Calculated properties

When the V_{Ti} (q = 0) defect in A15 Ti3Ir (supercell size: 32 atoms) is calculated with r²SCAN, the density of states within about 0.4 eV of the Fermi energy is 1.215 states/eV per atom. When ordered Hg0.5Zn0.5Se0.5Te0.5 (R3m) is calculated with LDA, the lattice parameter a is 4.239 Å, the unit-cell parameter c is 21.14 Å, the ρ_calc is 7.157 g/cm^3, the mean NN distance is 2.560 Å and the shortest nearest-neighbor distance is 2.526 Å. When ordered ZnS0.6Se0.4 (R3m) is calculated with PBEsol, the V/N is 20.4 Å^3/atom. We ran r²SCAN on the Hg_{Mg} (q = 0) defect in Mg2HgSeTe2 (I-4m2) (+2.4% biaxial strain in the (001) plane of the ordered structure, 30-atom supercell, referenced to the pure elements) (remark: doubtful: it includes the strain energy of another functional's geometry) and found that its formation energy is 2.08 eV. We ran PBEsol on La4MnFeCo2Si4 (I-42m) and found that its calculated bandgap is 0.00 eV. When an ordered AlP0.5As0.5(11-20) slab (R3m) (7.9 Å thick film) is calculated with PBEsol, the CBM depth below vacuum is 4.42 eV. We ran PET-OMat-S (machine-learned potential) on the Cu_{Co} defect in fluorite-type CoSi2 (Fm-3m) (1 of 8 replaced) and found that its energy of substitution is 1.23 eV. When Ti5C2N3 (C2/m) is calculated with r2SCAN+D3(BJ)-ATM, the density of states within about 0.4 eV of the Fermi energy is 0.312 states/eV per atom. When GaP0.5As0.5 (alloy, F-43m) is measured, the smallest direct gap is 2.04 eV (polycrystal, 1e+17 carriers per cm³, 300 K, electroreflectance). When a CuPt-ordered GaP0.5As0.5(11-20) slab (4.0 Å thick film) is calculated with HSE06@PBE, the calculated minimum direct band gap is 2.606 eV. We ran SevenNet-l3i5 (machine-learned potential) on cubic BAs (F-43m) and found that its E_f is -0.03 eV atom⁻¹. When the V_{Ag} (q = 0) defect in Na3Ag2Cl5 (Immm) (supercell size: 30 atoms) is calculated with HSE06, the calculated largest eigenvalue gap in the neighborhood of the Fermi level is 3.610 eV, the calculated E_LUMO − E_HOMO is 0.172 eV and the maximum local spin moment is 0.177 Bohr magnetons. We ran PBEsol on the In_{Ge} defect in LiGeTaO5 (C2/c) (1 of 4 replaced) and found that its lattice parameter a is 7.708 Å, its cell length b is 8.191 Å, its unit-cell parameter c is 7.607 Å, its mean dopant-site bond length (CN = 4) is 2.026 Å and its per-atom volume change ΔV/V_0 is 2.594 %. We ran PBEsol on a ZrTiNbN3(010) slab (Imm2) (8.8 Å thick film) and found that its surface energy γ is 1.52 J/m2. When the (010) surface of HfZrO4 (Pc) (10.1 Å film) is calculated with PBEsol, the CBM depth below vacuum is 3.64 eV. We ran LDA on a sheet of CdI2-type MgI2 (P-3m1) (3 layers) and found that its CBM depth below vacuum is 3.13 eV. When MgSn3Ge2Si2N8 (P1) is calculated with SevenNet-0 (machine-learned potential), the V/N is 13.4 Å^3/atom. We ran PBE on the Ge_{Al} defect in ordered AlP0.5Sb0.5 (P-4m2) (1 of 16 replaced) and found that its lattice parameter a is 4.151 Å, its unit-cell parameter c is 5.862 Å, its mean dopant-site bond length (CN = 4) is 2.606 Å and its per-atom volume change ΔV/V_0 is 0.450 %. When a 2D form of BP (P-6m2) (2L) is calculated with rev-vdW-DF2, the mean NN distance is 1.854 Å, the height difference Δz between the highest and lowest atoms is 3.656 Å and the average spacing between adjacent layers is 3.643 Å. When the Si_{Co} (q = 0) defect in spinel Co2SiO4 (28 atoms per supercell, pure elements as reference) is calculated with PBE (remark: doubtful), the formation energy is -1.60 eV. Measurements on MgTi2O5 (Cmcm) find a volume of 11.37 Å³/atom (diffraction). When pseudobrookite MgTi2O5 is calculated with r²SCAN, the V/N is 11.4 Å^3/atom. We ran PBE+D3(BJ) on a 2D form of 2H-NbS2 (P6_3/mmc) (2L) and found that its cleavage energy is 0.55 J/m2. When LaScO3 (P21/m) is calculated with PBE (remark: doubtful), the directionally averaged hole effective mass (harmonic mean) is 2.142 m_e. When a 2D form of HfSSe (P3m1) (5L) is calculated with r²SCAN (remark: doubtful), the CBM depth below vacuum is 5.03 eV. Experiment gives YTaO4 (P2/c) a volume of 12.25 Å³/atom (diffraction). We ran LDA on M'-YTaO4 (P2/c) and found that its V/N is 11.8 Å^3/atom.